crystal & space group & system & experiment & theory & remark & result \\
\hline
Rb2KCoH6 & Fm-3m & Ca substituting for Rb, 1 in 8 & - & DFT (LDA) & - & calculated largest energy gap near the Fermi level 1.459 eV; calculated HOMO-LUMO gap 0.000 eV \\
Mg$_{2}$HgZnSe$_{4}$ & No. 121 & - & - & evGW@r²SCAN & - & calculated largest energy gap near the Fermi level 2.390 eV; calculated HOMO-LUMO gap 2.390 eV \\
In$_{3}$Al$_{3}$P$_{2}$As$_{4}$ & No. 156 & Si$_\text{P}$ center (next to 4 Al), 1 of 6 replaced & - & r²SCAN+D3(BJ)-ATM & doubtful: the moment doesn't fit the electron count, so bands are partly filled on this k-mesh & calculated largest energy gap near the Fermi level 1.167 eV; calculated HOMO-LUMO gap 0.000 eV \\
Cu$_{2}$NiSiO$_{5}$ & No. 12 & - & - & HSEsol & - & calculated largest energy gap near the Fermi level 2.905 eV; calculated HOMO-LUMO gap 2.905 eV; maximum spin magnetic moment on a single atom 1.744 μ_B \\
LaNi$_{2}$O$_{4}$ & No. 88 & neutral V$_\text{La}$ center, supercell size: 28 atoms & - & CAM-B3LYP & - & calculated largest energy gap near the Fermi level 5.050 eV; calculated HOMO-LUMO gap 5.050 eV; total magnetic moment per cell 7 μ_B; maximum spin magnetic moment on a single atom 0.837 μ_B \\
Mg$_{2}$Cd$_{2}$Se$_{3}$Te & No. 160 & Bi$_\text{Te}$ center, 1 of 4 replaced & - & DD-RSH-CAM & doubtful: a missing or small moment may come from starting with too little spin, or none & calculated largest energy gap near the Fermi level 0.346 eV; total magnetic moment per cell 0.000 μ_B; maximum spin magnetic moment on a single atom 0.000 μ_B \\
tetragonal SrHfO3 & I4/mcm & In substituting for Sr, 1 in 8 & undoped SrHfO3 (cubic perovskite, Pm-3m): band gap = 6.1 eV & RS-DDH & - & calculated largest energy gap near the Fermi level 2.160 eV; calculated HOMO-LUMO gap 1.904 eV; total magnetic moment per cell 1 μ_B; maximum spin magnetic moment on a single atom 0.326 μ_B \\
Li2SrSiO4 & I-42m & - & - & DD-RSH-CAM & - & calculated largest energy gap near the Fermi level 8.978 eV; calculated HOMO-LUMO gap 8.978 eV \\
triclinic bismuth tantalate & - & Fe$_\text{Ta}$ center (site 2 of 2), x_Fe = 12.5% & undoped BiTaO4 (P-1): band gap = 2.77 eV (powder, UV-visible diffuse reflectance) & DSH & doubtful & calculated largest energy gap near the Fermi level 2.521 eV \\
BaSr2O3 & Immm & - & - & DFT-r2SCAN & - & calculated largest energy gap near the Fermi level 2.938 eV; calculated HOMO-LUMO gap 2.938 eV \\
InGa$_{5}$Al$_{2}$P$_{8}$ & No. 6 & - & - & TM & - & calculated largest energy gap near the Fermi level 1.419 eV; calculated HOMO-LUMO gap 1.419 eV \\
Mg$_{2}$CuInS$_{4}$ & No. 121 & Mn$_\text{Cu}$ center, 1 of 4 replaced & - & HISS & doubtful: the moment doesn't fit the electron count, so bands are partly filled on this k-mesh & calculated largest energy gap near the Fermi level 2.483 eV; calculated HOMO-LUMO gap 0.000 eV; total magnetic moment per cell 4.25 μ_B; maximum spin magnetic moment on a single atom 4.415 μ_B \\
LuO$_{2}$ & No. 12 & Ca$_\text{Lu}$ center, 1 of 8 replaced & - & DFT-HSE06 & - & calculated largest energy gap near the Fermi level 5.515 eV; calculated HOMO-LUMO gap 0.000 eV; total magnetic moment per cell 1 μ_B; maximum spin magnetic moment on a single atom 0.139 μ_B \\
NaCl-type barium oxide & - & P$_\text{O}$ center, 1 of 16 replaced & undoped BaO (Fm-3m): band gap = 4.2 eV (single crystal) & DFT-HSE06 & - & calculated largest energy gap near the Fermi level 1.997 eV; calculated HOMO-LUMO gap 0.000 eV; total magnetic moment per cell 1 μ_B; maximum spin magnetic moment on a single atom 0.330 μ_B \\
baddeleyite-type TaNO & - & P$_\text{N}$ center, x_P = 4.17% & undoped TaNO (P21/c): band gap = 2.4 eV & DFT-HSE06 & - & calculated largest energy gap near the Fermi level 2.291 eV; calculated HOMO-LUMO gap 2.291 eV \\
MgZn$_{5}$Se$_{2}$Te$_{4}$ & No. 156 & - & - & GW (G0W0 from r²SCAN) & - & calculated largest energy gap near the Fermi level 2.014 eV; calculated HOMO-LUMO gap 2.014 eV \\
Sr$_{2}$SbSnAs & No. 2 & neutral Sr$_\text{Sb}$ center, supercell size: 30 atoms & - & DFT-HSE06 & - & calculated largest energy gap near the Fermi level 0.508 eV; calculated HOMO-LUMO gap 0.000 eV \\
TiAl$_{2}$Cl$_{8}$ & No. 15 & - & - & DD-RSH-CAM & doubtful & calculated largest energy gap near the Fermi level 5.684 eV \\
B$_{7}$N$_{4}$P$_{3}$ & No. 44 & - & - & DFT-HSE06 & - & calculated largest energy gap near the Fermi level 1.694 eV; calculated HOMO-LUMO gap 1.694 eV \\
SiO2 & P1 & neutral C interstitial, 24-atom cell & undoped SiO2 (phase not stated): band gap = 9.0 eV (indirect) & GW (G0W0 from r²SCAN) & doubtful & calculated largest energy gap near the Fermi level 5.669 eV \\
BaV$_{2}$O$_{6}$ (barium metavanadate) & No. 12 & P$_\text{O}$ center (site 2 of 3), 1 of 36 replaced & - & CAM-B3LYP & - & calculated largest energy gap near the Fermi level 5.032 eV; calculated HOMO-LUMO gap 5.032 eV; total magnetic moment per cell 1 μ_B; maximum spin magnetic moment on a single atom 0.384 μ_B \\
YScAl$_{2}$N$_{4}$ & No. 10 & neutral Al$_\text{Y}$ center, supercell size: 32 atoms & - & vdW-DF2 & - & calculated largest energy gap near the Fermi level 1.125 eV; calculated HOMO-LUMO gap 1.125 eV \\
ZnBi2F8 & C2/m & Cl substituting for F (next to 1 Bi and 1 Zn), 1 in 32 & - & r²SCAN+D4 & - & calculated largest energy gap near the Fermi level 4.952 eV; calculated HOMO-LUMO gap 4.952 eV \\
Cd4Zn3Te7 & Imm2 & Sb substituting for Cd (site 4 of 4), 1 in 8 & - & DFT-HSE06 & - & calculated largest energy gap near the Fermi level 0.617 eV; calculated HOMO-LUMO gap 0.617 eV; total magnetic moment per cell 1 μ_B; maximum spin magnetic moment on a single atom 0.379 μ_B \\